TiVO4 [Pmn2_1, No. 31] by revTPSS -> largest local magnetic moment (spin contribution) 0.958 Bohr magnetons
Sr7FeIr2O12 [R32, No. 155] by PBE+U -> largest local magnetic moment (spin contribution) 4.170 Bohr magnetons
CrFeNi4O8 [C2/m, No. 12] by PBE+U -> largest local magnetic moment (spin contribution) 4.240 Bohr magnetons
Mo3CrN4 [C2/m], +0.5% uniaxial strain along [0001] by HSE06 -> largest local magnetic moment (spin contribution) 2.260 Bohr magnetons
LiSrMnF6 [Cc] by PBE+U -> largest local magnetic moment (spin contribution) 3.820 Bohr magnetons
manganese sulfide [R-3m, No. 166], same cell size and shape as MnSe by PBE0 -> largest local magnetic moment (spin contribution) 4.533 Bohr magnetons [expt.: unstrained MnS (α, Fm-3m): ordered moment 5 μB (for Mn, 4.2 K)]
Ca2CdCr3O9 [P2_1/m, No. 11] by r2SCAN -> largest local magnetic moment (spin contribution) 2.280 Bohr magnetons
Sc2FeBiO6 [R3, No. 146] by PBE -> largest local magnetic moment (spin contribution) 3.776 Bohr magnetons, harmonic average of the effective mass of holes over crystal directions 2.715 m0
CoCl2, sheet by PBE+U -> largest local magnetic moment (spin contribution) 2.679 Bohr magnetons
Na8VO6 [P1, No. 1] by PBE+U -> largest local magnetic moment (spin contribution) 0.970 Bohr magnetons
rutile vanadium dioxide by PBEsol (remark: doubtful) -> largest local magnetic moment (spin contribution) 0.795 Bohr magnetons
BiMn2VO7 [Cm, No. 8] by PBE0 -> largest local magnetic moment (spin contribution) 3.793 Bohr magnetons
Co2SiWO7 [Cm, No. 8] by mBJ -> largest local magnetic moment (spin contribution) 2.791 Bohr magnetons
K2Ti4Mn2O13 [C2/m, No. 12] by PBE+U -> largest local magnetic moment (spin contribution) 3.070 Bohr magnetons
AgCuCr2O4 [C2/m, No. 12] by PBE+rVV10L+U -> largest local magnetic moment (spin contribution) 2.918 Bohr magnetons
chromium sulfide bromide [Pmmn, No. 59], under uniaxial strain of -1.6% in the [001] direction by LDA -> largest local magnetic moment (spin contribution) 2.670 Bohr magnetons, E_strain 0.404 meV per atom, σ (uniaxial, tension positive) -0.398 GPa [expt.: unstrained CrSBr (orthorhombic FeOCl-type, Pmmn): ordered moment 3.09 μB (for Cr, 1.8 K, neutron powder diffraction)]
CaEuHg [Pnma] by PBE+U -> largest local magnetic moment (spin contribution) 6.800 Bohr magnetons
Ca2Fe7P4 [Pmn2_1, No. 31] by PBE -> largest local magnetic moment (spin contribution) 2.220 Bohr magnetons
Ba5V2SbO10 [Cm] by r2SCAN -> largest local magnetic moment (spin contribution) 1.690 Bohr magnetons
cubic Rb2KCrF6 by PBE -> largest local magnetic moment (spin contribution) 2.736 Bohr magnetons
EuCoGe [Pnma, No. 62] by PBE+U -> largest local magnetic moment (spin contribution) 6.720 Bohr magnetons
trirutile cobalt tantalate, under uniaxial strain of +1.5% in the [100] direction by RPBE -> largest local magnetic moment (spin contribution) 2.591 Bohr magnetons
FePd [Pm-3m] by PBEsol (remark: not the ground state) -> largest local magnetic moment (spin contribution) 3.050 Bohr magnetons [expt.: FePd (P4/mmm): ordered moment 2.9 μB (for Fe, neutron diffraction)]
VCr2AlO6 [R3, No. 146], biaxially strained by -2% in the (0001) plane by PW91 (remark: not the ground state) -> largest local magnetic moment (spin contribution) 2.872 Bohr magnetons